First-principles data

At the DFT-PBEsol level, TiNbTaC₃ (Imm2) shows a volume of 10.6 Å3/atom. According to BEEF-vdW, NaLiSe₂ (P6̄m2) has a volume of 23.7 Å3/atom. At the SCAN+rVV10 level, LuZrPSe (R3m) shows a volume of 20.3 Å3/atom. At the SevenNet-l3i5 (machine-learned potential) level, HfZr₂C₃ (P3m1) (+0.8% equibiaxial strain in (0001)) shows a volume of 16.6 Å3/atom. At the PET-OMat-S (machine-learned potential) level, Y₂Se₃ (C2/m) (+1.5% equibiaxial strain in (001)) shows a volume of 29.7 Å3/atom. At the WC level, ZnCd₂Se₃ (P3m1) shows a volume of 26.5 Å3/atom. According to DFT-PBEsol, Fr₂RhF₅ (P4/mmm) has a volume of 22.6 Å3/atom. According to r2SCAN+D3(BJ)-ATM, LaAgOSe (P4/nmm) (uniaxial strain ∥ [001]: -2%) has a volume of 19.6 Å3/atom. Experiment gives unstrained InN (P63mc) a volume of 15.39 Å³/atom (diffraction). At the DFT-PBEsol level, InN (F4̄3m) (uniaxial strain ∥ [111]: +1.2%) shows a volume of 15.6 Å3/atom. According to rSCAN, SrAl2C2 (P-3m1) has a volume of 14.1 Å3/atom. According to DFT-PBEsol, Ga2SbBi (I-42d) has a volume of 30.1 Å3/atom. At the DFT-PBEsol level, FrInS₂ (C2/c) shows a volume of 34.8 Å3/atom. At the DFT-PBEsol level, LaCoNiP₂ (I4̄m2) shows a volume of 15.5 Å3/atom. At the r2SCANh+SOC level, RbAg₂YCl₆ (R3̄) shows a volume of 31.7 Å3/atom. At the DFT-PBEsol level, AlGa₃S₄Te₂ (Cm) shows a volume of 25.1 Å3/atom. At the DFT-r2SCAN level, GaAlSb₂ (P2₁/m) shows a volume of 29.5 Å3/atom.